Calculated properties

Task: estimate the vdW-DF-cx result for a sheet of VSe2 (space group P-3m1) (1 layer).
Answer: theoretical E_g 0.00 eV

Task: estimate the rev-vdW-DF2 result for a freestanding sheet of Hf2ZrSSe5 (space group Cm, #8) (1 layer).
Answer: theoretical E_g 0.61 eV

Q: What does RPBE give for a (100)-cut slab of cobalt nickel silicide (CoNi3Si4) (about 8 Å thick (on the ordered crystal's own axes), with Al for the outermost Si)?
A: The theoretical E_g is 0.00 eV.

Task: estimate the HSE06@PBE result for AgSO3F (space group C2/m, #12).
Answer: theoretical E_g 4.62 eV

Task: estimate the PBEsol result for a (110)-cut slab of europium oxide (EuO) (about 9 Å thick).
Answer: theoretical E_g 0.00 eV

Task: estimate the GW (G₀W₀@PBEsol) result for gold chloride (AuCl) (space group I41/amd, #141).
Answer: theoretical E_g 2.07 eV

Task: estimate the PBEsol result for Hf2ZrSe3Te3 (space group Cm, #8).
Answer: theoretical E_g 0.00 eV

Task: estimate the HSE06@PBE result for the InGaPAs(11-20) surface (space group R3m, #160) (6.2 Å film).
Answer: theoretical E_g 1.11 eV

Task: estimate the PBE result for a freestanding sheet of Sn2SeS3.
Answer: theoretical E_g 1.23 eV

Q: What does r²SCAN give for strontium lead lanthanum oxide (SrPbLa4O8) (space group Amm2, #38)?
A: The theoretical E_g is 3.26 eV.

Task: estimate the r²SCAN result for Ga2AlPAs2 (space group P3m1, #156).
Answer: theoretical E_g 1.24 eV

Q: What does WC give for calcium gold oxide (CaAu2O4) (space group I41/a, #88)?
A: The theoretical E_g is 1.71 eV.

Task: estimate the LDA result for the B2 TmZn(110) surface (4.9 Å film).
Answer: theoretical E_g 0.00 eV

Q: What does PBEsol give for a (100)-cut slab of intermetallic InAl6 (about 14 Å thick ({221} on the underlying cubic axes), with Ga for the outermost Al)?
A: The theoretical E_g is 0.00 eV.

Q: What does GW (G₀W₀@PBE) give for CuAu-ordered InGaP2 (space group P-4m2, #115)?
A: The theoretical E_g is 1.62 eV.
Measurements on InGaP2 (phase not stated) find a band gap of 1.8 eV.

Q: What does PBEsol give for a (100)-cut slab of intermetallic TaW (about 8 Å thick, with Ti for the outermost Ta)?
A: The theoretical E_g is 0.00 eV.

Q: What does HSEsol give for indium aluminum nitride (In2AlN3) (space group Cmc21, #36)?
A: The theoretical E_g is 1.47 eV.

Q: What does PBE give for a (110)-cut slab of iron nitride (FeN) (about 9 Å thick, with Mn for the outermost Fe)?
A: The theoretical E_g is 0.00 eV.

Q: What does r2SCAN+SOC give for yttrium ruthenium phosphide (YRu2P2) (space group I4/mmm, #139)?
A: The theoretical E_g is 0.00 eV.

Task: estimate the rSCAN result for the (110) facet of barium telluride (Ba2Te3) (space group I41md, #109) (9.4 Å film).
Answer: theoretical E_g 1.14 eV

Q: What does PBEsol give for the Zr2SiGe(100) surface (space group Pmn21, #31) (7.6 Å film)?
A: The theoretical E_g is 0.00 eV.

Task: estimate the LDA result for K2S (space group Fm-3m).
Answer: theoretical E_g 2.33 eV

Task: estimate the GW (G₀W₀@PBE) result for GaAlO3 (space group R32).
Answer: theoretical E_g 6.33 eV
Experimentally, GaAlO3 (alloy, R-3c) has a band gap of 6.45 eV (film, XPS energy-loss onset).

Task: estimate the LDA result for a freestanding sheet of SnBiSbTe4 (space group R-3m, #166) (2 layers).
Answer: theoretical E_g 0.47 eV